Computed values

rev-vdW-DF2 gives Mo$_{3}$TaTe$_{8}$ in Imm2 a density of states within about 0.4 eV of the Fermi level of 0.390 states/eV per atom. DFT (PBEsol) predicts that Ca$_{2}$N$_{2}$S in C2/c (pressure: 8 GPa) has a density of states within about 0.2 eV of the Fermi level of 0.502 states/eV per atom. TASK gives AlAs$_{2}$GaN$_{4}$ in I$\bar{4}$ (fixed AlIn$_{2}$GaN$_{4}$ cell) a density of states within about 0.2 eV of the Fermi level of 0.165 states/eV per atom. PET-OMat-S (machine-learned potential) predicts that MoRh$_{3}$Ti$_{4}$ in P4/mmm has a lowest optical phonon at the zone centre (negative if imaginary) of 66.51 cm⁻¹. DFT-LDA predicts that BHf$_{2}$Pt$_{6}$ in Fm$\bar{3}$m (fixed Ti$_{2}$Pt$_{6}$B cell) has a density of states within about 0.2 eV of the Fermi level of 1.050 states/eV per atom. vdW-DF2 gives IrNi$_{4}$ in Immm a density of states within about 0.2 eV of the Fermi level of 1.869 states/eV per atom, a spin polarisation near the Fermi level of -31.29 % and a largest spin moment on one atom of 0.621 μB. WC predicts that rock-salt NbC in Fm-3m (+2.25% shear strain between [110] and [001]) has a calculated band gap of 0.0 eV. In experiments on unstrained NbC (Fm-3m), the band gap is 0 eV (a metal, no gap). DFT (PBEsol) predicts that Al$_{2}$In$_{6}$O in Fm$\bar{3}$m has a lowest optical phonon at the zone centre (negative if imaginary) of -41.18 cm⁻¹. HSE06 hybrid DFT predicts that SnTe$_{4}$W in Cm has a density of states within about 0.2 eV of the Fermi level of 0.409 states/eV per atom. r2SCAN meta-GGA predicts that CuMg$_{2}$MnPt$_{2}$Ti$_{2}$ in P$\bar{4}$m2 has a lowest optical phonon at the zone centre (negative if imaginary) of 87.89 cm⁻¹. DFT (PBEsol) gives Hg$_{3}$Mg$_{3}$SSe$_{5}$ in P3m1 a formation energy of -0.7 eV per atom. rVV10 predicts that AsBrC in R3m has a volume of 28 Å³ per atom. r²SCAN+rVV10 predicts that CoFe$_{2}$Pt$_{3}$ in P2/m has a net magnetic moment of 1.6 μB per atom. rev-vdW-DF2 predicts that Ge$_{2}$Pt in Pnnm has a bulk modulus of 106 GPa. r²SCAN+SOC predicts that AgPdTlZn in F$\bar{4}$3m has a volume of 17 Å³ per atom. r2SCAN meta-GGA gives SnU in R$\bar{3}$m (uniaxially strained by +1.6% along [0001]) a volume of 24 Å³ per atom. WC gives Cu$_{2}$GeS$_{3}$ in Imm2 (+4.5% isotropic strain within the (100) plane) a density of states within about 0.2 eV of the Fermi level of 0.063 states/eV per atom. r2SCAN meta-GGA predicts that Hf$_{5}$N$_{3}$Sc$_{2}$ in R$\bar{3}$m (fixed Hf$_{5}$Tl$_{2}$N$_{3}$ cell) has a mean distance to the nearest neighbour of 2.409 Å and a mean distance from the Sc site to its 12 nearest neighbours of 3.162 Å. r2SCAN meta-GGA predicts that TaNb2W3Al2 in C2 has a volume of 16 Å³ per atom. PET-MAD-S 1.6 (machine-learned potential) gives WAl2 in P6422 (at 2 GPa) a volume of 15 Å³ per atom. LDA+U gives La$_{2}$NiO$_{6}$Pt in C2/m (parallel (FM) spin order) a volume of 12 Å³ per atom. rVV10 predicts that C$_{4}$H$_{12}$F$_{4}$O$_{2}$Se$_{2}$Sn$_{2}$ in P$\bar{1}$ has a lowest optical phonon at the zone centre (negative if imaginary) of 51.51 cm⁻¹. MACE-MPA-0 (machine-learned potential) predicts that Co$_{2}$Ni$_{3}$Pt$_{2}$ in Cmmm has a lowest optical phonon at the zone centre (negative if imaginary) of 40.47 cm⁻¹. PBE0 predicts that Cd$_{4}$STe$_{3}$ in P$\bar{4}$3m (fixed Hg$_{4}$STe$_{3}$ cell) has a calculated band gap of 1.9 eV. TASK gives B$_{2}$O$_{6}$PtSr in R$\bar{3}$ (-1.2% isotropic strain within the (0001) plane) a calculated band gap of 3.0 eV. DFT (PBEsol) gives F$_{6}$GaInMn in P312 a volume of 16 Å³ per atom. PET-OMat-S (machine-learned potential) predicts that CaNi$_{2}$Sb$_{2}$ in P4/nmm has a volume of 20 Å³ per atom. DFT (PBEsol) gives As$_{2}$FeLi$_{4}$ in Immm a density of states within about 0.2 eV of the Fermi level of 0.540 states/eV per atom, a spin polarisation near the Fermi level of -41.60 %, a magnetocrystalline anisotropy (positive for an easy axis) of 0.138 meV/atom, a magnetocrystalline anisotropy per volume (positive for an easy axis) of 0.990 MJ/m³, an orbital moment of the most magnetic element of 0.122 μB and a shear modulus (Hill average) of 5.42 GPa. DFT (PBEsol) predicts that α-NbO$_{2}$ in I4$_{1}$/a (shear strain of +3.6% between the [001] and [110] directions) (remark: without LO-TO splitting) has a highest zone-center phonon frequency of 746 cm⁻¹. r2SCAN meta-GGA gives cubic Bi$_{2}$O$_{7}$Sn$_{2}$ (-1% isotropic strain within the (110) plane) (remark: doubtful) a hole mass (harmonic mean over directions) of 2.928 m_e. vdW-DF2 predicts that BiO$_{3}$Ti in R$\bar{3}$c has a density of states within about 0.2 eV of the Fermi level of 0.573 states/eV per atom. rVV10 predicts that FeCo3 in P-6m2 has a formation energy of 0.1 eV per atom.